Computed values

At the PET-MAD-S 1.6 (machine-learned potential) level, ordered Sc0.6Ga0.4N [I-4m2, #119] shows an average volume per atom of 13.1 Å³/atom.
According to r2SCAN, Ca2OF2 [P-3m1, #164] has an average volume per atom of 13.6 Å³/atom.
At the PET-OMAD-S (machine-learned potential) level, YGa [Cmcm] shows an average volume per atom of 23.1 Å³/atom. Experimentally, it has a volume of 23.79 Å³/atom (diffraction).
According to HSE06, MgCd3Se2Te2 [P3m1, #156] has an average volume per atom of 31.7 Å³/atom.
According to HSEsol, Ni3Au [P6_3/mmc, #194] (remark: doubtful) has an average volume per atom of 12.8 Å³/atom.
According to HSE06, Ca3LaRh4Sn8 [Cm, #8] (at a pressure of 1 GPa) has an average volume per atom of 22.1 Å³/atom.
At the vdW-DF2 level, zinc-blende niobium nitride [F-43m, #216] (at a pressure of 1.5 GPa) shows an average volume per atom of 14.2 Å³/atom. In the lab, NbN (Fm-3m) at ambient pressure shows a volume of 10.47 Å³/atom (diffraction).
At the PBEsol level, Ag4Au4Al [Cm, #8] (ε_biax = +1% in the (001) plane) shows an average volume per atom of 16.7 Å³/atom.